Task: estimate the DD-r²SCANH result for X1-lutetium oxyorthosilicate.
Answer: calculated largest energy gap near the Fermi level 7.732 eV and calculated occupied-unoccupied gap 7.732 eV
Experimentally, Lu2SiO5 (C2/c) has an optical gap of 6.6 eV (8 K).

Q: What does r2SCAN give for Zn substituting for Ga in L12 ScGa3 (Pm-3m) (1 in 24)?
A: The unit-cell parameter a is 4.068 Å, the ⟨d_NN⟩ (dopant site, 12-fold coordination) is 2.862 Å and the volume change per atom is -0.788 %.

Task: estimate the r2SCAN result for a slab model of the (101) surface of TaRu3Ge2 (thickness: approx. 11 Å, indexing: ordered cell, substitution: Pd for outermost Ru).
Answer: work function 4.76 eV

Q: What does optPBE-vdW give for a freestanding sheet of ordered Hf0.5Ti0.5Se2 (C2/m, No. 12) (1L)?
A: The density of states within about 0.2 eV of the Fermi energy is 0.199 states/eV per atom.

Task: estimate the HSE06 result for Cd3HgSe3S (Amm2, No. 38).
Answer: volume 28.3 Å³ per atom

Task: estimate the r²SCAN+D3(BJ) result for a sheet of MoReS4 (C2/m) (1 layer).
Answer: density of states within about 0.2 eV of the Fermi energy 0.359 states/eV per atom

Q: What does PBEsol give for Ta2NbSi2 (P4/mbm, No. 127)?
A: The bulk modulus is 217 GPa.

Q: What does OFR2 give for the (001) facet of NbGe (P213, No. 198) (7.6 Å slab) (remark: doubtful: it includes the strain energy of another functional's geometry)?
A: The surface energy is 1.81 J m⁻².